Simulation summary

hexagonal Sc$_{2}$GeTe in P6$_{3}$/mmc; r²SCAN; cell volume per atom 23.4 Å³ per atom
rhombohedral TiBaO$_{3}$, under 10 GPa; vdW-DF2 (remark: doubtful: the cell's symmetry or starting geometry may have kept it from a lower structure); cell volume per atom 12.9 Å³ per atom [experimental value: TiBaO3 (R3m) at ambient pressure: volume = 12.84 Å³/atom (diffraction)]
CaMgBiCl in R-3m; vdW-DF3-opt1; cell volume per atom 27.5 Å³ per atom
zinc-blende ZnSe in F$\bar{4}$3m, (110) biaxial strain, ε = -1%; DFT-LDA; cell volume per atom 21.2 Å³ per atom [experimental value: unstrained ZnSe (F-43m): volume = 22.55 Å³/atom (diffraction)]
Mo3Zn in Pm-3n; r²SCAN; cell volume per atom 15.0 Å³ per atom
orthorhombic MgCaS$_{2}$ in Cmcm; GGA-PBEsol; cell volume per atom 21.8 Å³ per atom
tetragonal Cd$_{4}$MgS$_{5}$ in I$\bar{4}$; GGA-PBEsol; cell volume per atom 24.2 Å³ per atom
rhombohedral CdPtF$_{6}$ in R$\bar{3}$; DFT-LDA; cell volume per atom 12.8 Å³ per atom [experimental value: volume = 13.82 Å³/atom (diffraction)]
tetragonal Bi$_{2}$AlGa in I$\bar{4}$2d; PET-MAD-S 1.6 (machine-learned potential); cell volume per atom 32.3 Å³ per atom
orthorhombic CuIrSc$_{2}$ in Immm; HSE; cell volume per atom 16.8 Å³ per atom
SiSn in Cm; HSE; cell volume per atom 21.3 Å³ per atom
cubic SnInCu$_{4}$ in F$\bar{4}$3m; GGA-PBEsol; cell volume per atom 14.8 Å³ per atom
trigonal AlGa$_{2}$P$_{2}$As in P3m1, (0001) biaxial strain, ε = +2.4%; PET-MAD-S 1.6 (machine-learned potential); cell volume per atom 21.9 Å³ per atom
orthorhombic Al$_{2}$B$_{4}$N$_{3}$P$_{3}$ in C222; DFT-LDA; cell volume per atom 9.9 Å³ per atom
orthorhombic Si$_{3}$C in Imm2; HSE; cell volume per atom 14.9 Å³ per atom
orthorhombic TaSi$_{2}$ in Cmcm; MACE-MPA-0 (machine-learned potential); cell volume per atom 14.5 Å³ per atom [experimental value: TaSi2 (P6422): volume = 14.47 Å³/atom (diffraction)]
tetragonal VCu$_{2}$AuSe$_{4}$ in P$\bar{4}$2m; BLYP; cell volume per atom 27.0 Å³ per atom
trigonal NiPtSi in P3m1, under uniaxial strain of +2.4% in the [1$\bar{1}$00] direction; r²SCAN; cell volume per atom 13.5 Å³ per atom
orthorhombic TiZn$_{2}$O$_{4}$ in Imma; r²SCAN; cell volume per atom 10.8 Å³ per atom [experimental value: TiZn2O4 (P4322): volume = 10.81 Å³/atom (diffraction)]
zinc-blende BeS in F-43m, -1% biaxial strain in the (110) plane; r2SCAN+D3(BJ)-ATM; cell volume per atom 14.0 Å³ per atom
ordered In0.5Ga0.25Al0.25N in P-42m; MS-B86bl; cell volume per atom 13.3 Å³ per atom
Tl2SnZn2Te4 in C2/m; DFT-LDA; cell volume per atom 29.5 Å³ per atom
MgZnSe2 in P3m1, at 4.5 GPa; PET-MAD-S 1.6 (machine-learned potential); cell volume per atom 22.8 Å³ per atom
rhombohedral ZnGaInO$_{4}$ in R3m, under uniaxial strain of -3% in the [11$\bar{2}$0] direction; GGA-PBEsol; cell volume per atom 11.6 Å³ per atom